First-principles data

We ran rVV10 on Li2CdGeS4 [Pmn21] and found that its a-axis lattice constant is 7.854 Å, its b lattice parameter is 6.825 Å and its unit-cell edge length c is 6.445 Å. In experiments on it, a = 7.737, b = 6.85, c = 6.369 Å (296 K, diffraction, on the paper's own axes).
We ran revTPSS on 1T-VCl2 (remark: it relaxed far from the starting structure; in its own antiferromagnetic order) and found that its net magnetic moment μ is 0.00 μ_B/atom.
We ran PBE0 on chalcopyrite-type ZnGeP2 (remark: without LO-TO splitting) and found that its highest Γ-point phonon frequency is 406 cm-1. Experiment gives ZnGeP2 (I-42d) a highest zone-centre phonon of 399 cm⁻¹ (optical phonon spectroscopy).
We ran PBE+U on tetragonal Mo2N and found that its m_spin(Mo) is 1.85 μ_B.